## MnAl in Pm-3m
PW91 results
remark: not the ground state; doubtful
density of states within about 0.4 eV of the Fermi energy: 1.644 states/eV per atom

## CsSrF3 (cesium strontium fluoride) in Pm-3m
GGA-PBEsol results
B_0: 45 GPa

## Eu3MnTa2O9 (europium manganese tantalum oxide) in P-3m1
PBE+U results
largest local magnetic moment (spin contribution): 6.740 μB

## In2GaAs3 in Imm2
HSEsol results
calculated VBM–CBM gap: 0.51 eV

## ZnHgSSe in R3m, -1% uniaxial strain parallel to [0001]
HSE06@PBE results
calculated VBM–CBM gap: 1.23 eV

## cubic HfO2 in Fm-3m
HSE06@PBE results
calculated smallest direct gap: 5.540 eV
experiment: HfO2 (phase not stated): smallest direct gap = 5.9 eV

## CaTeO4 in P6_222
MACE-MPA-0 (machine-learned potential) results
E_form: -1.83 eV atom⁻¹

## InScAl2N4 (indium scandium aluminum nitride) in P3m1, biaxially strained by +2% in the (10-10) plane, cell otherwise fixed
GGA-PBE results
effective mass of electrons: 0.25 m_e

## CdZnO2 (cadmium zinc oxide) in P-4m2, +0.5% (100) biaxial strain
GGA-PBEsol results
remark: doubtful: the gap is so narrow that the bands may be crossed or inverted
calculated smallest direct gap: 0.021 eV

## HfSeTe in P3m1
rev-vdW-DF2 results
C33: 40.62 GPa
C44: 12.46 GPa
ν_H: 0.225

## NaLaTi2O6 (sodium lanthanum titanium oxide) in Fm-3m
rSCAN results
remark: doubtful
orientationally averaged effective hole mass (harmonic average): 1.329 m_e

## AgCuGa2Se4 (silver copper gallium selenide) in I-4, at 6 GPa
PET-OMAD-S (machine-learned potential) results
atomic volume: 21.1 Å³ per atom

## WMoTe4 (tungsten molybdenum telluride), ultrathin sheet, ε_biax = +1.2% in plane
revTPSS results
VBM depth below vacuum: 4.90 eV

## InAu2Sb3 (indium gold antimonide) in P3m1
DFT-LDA results
density of states within about 0.2 eV of the Fermi energy: 0.579 states/eV per atom

## Si2GeO6 in C2, +1.5% strain along [100], no Poisson relaxation
GLLB-SC results
effective mass of electrons: 0.60 m_e

## YSn2 in Fd-3m
MACE-MPA-0 (machine-learned potential) results
remark: without LO-TO splitting
ω_max(Γ): 184 cm⁻¹

## HfZrMo4N6 (hafnium zirconium molybdenum nitride) in P312, +1% (0001) biaxial strain
GGA-PBE results
calculated VBM–CBM gap: 0.00 eV

## WSe3 in P-421m
GGA-PBE results
remark: without LO-TO splitting
ω_max(Γ): 348 cm⁻¹

## intermetallic Ag3AuCu2Sn2 in Amm2
GGA-PBEsol results
atomic volume: 16.9 Å³ per atom

## full-Heusler Fe2TaAl
SevenNet-l3i5 (machine-learned potential) results
G_H: 73.42 GPa
Hill-averaged Young's modulus: 201.2 GPa
C11: 327.3 GPa
C12: 224.9 GPa
C44: 93.50 GPa
ν_H: 0.370

## Li3Cl2F in I4/mmm
SevenNet-0+D3(BJ) (machine-learned potential) results
G_H: 24.22 GPa
Hill-averaged Young's modulus: 58.60 GPa
C11: 78.21 GPa
C12: 14.87 GPa
C13: 18.31 GPa
C33: 49.12 GPa

## TaSiC2 in P3m1
GGA-PBE results
atomic volume: 12.5 Å³ per atom

## Mn2InB2 (manganese indium boride) in Cmmm
GGA-PBEsol results
E_form: -0.24 eV atom⁻¹

## GeZnS2 in P4mm, at 6 GPa
r2SCAN+rVV10 results
density of states within about 0.2 eV of the Fermi energy: 0.215 states/eV per atom
mean magnitude of the group velocity on the Fermi surface: 4.547 10⁵ m/s

## KMgSb in P4/nmm
r2SCAN+D4 results
effective mass of electrons: 0.29 m_e

## WMo3N4 in P3m1, P3m1 order with 6% unlike pairs
r²SCAN results
E_form: -0.45 eV atom⁻¹

## rutile SnO2 in P4_2/mnm, -3% uniaxial strain parallel to [001]
DFT-LDA results
atomic volume: 11.6 Å³ per atom
experiment: unstrained SnO2 (P42/mnm): volume = 11.92 Å³/atom (diffraction)

## intermetallic CoNi6Al in P4/mmm
GGA-PBE results
net spin moment: 0.57 μ_B/atom

## TlGaTe2 (thallium gallium telluride), ultrathin sheet, uniaxial strain of +0.75% in the sheet plane, transverse to the shortest primitive vector
HSE06@PBE results
calculated smallest direct gap: 1.266 eV

## NbP (niobium phosphide) in I4_1md, +0.75% (110) biaxial strain
PET-MAD-S 1.6 (machine-learned potential) results
atomic volume: 16.2 Å³ per atom

## BN in P-6m2, -0.8% (0001) biaxial strain
GFN1-xTB (tight binding) results
E_strained − E_unstrained: 4.068 meV per atom
average in-plane normal stress (+ tensile, − compressive): -8.971 GPa

## AuBiCl4 (gold bismuth chloride) in Cmmm
vdW-DF-cx results
remark: doubtful: it includes the strain energy of another functional's geometry
E_form: -0.68 eV atom⁻¹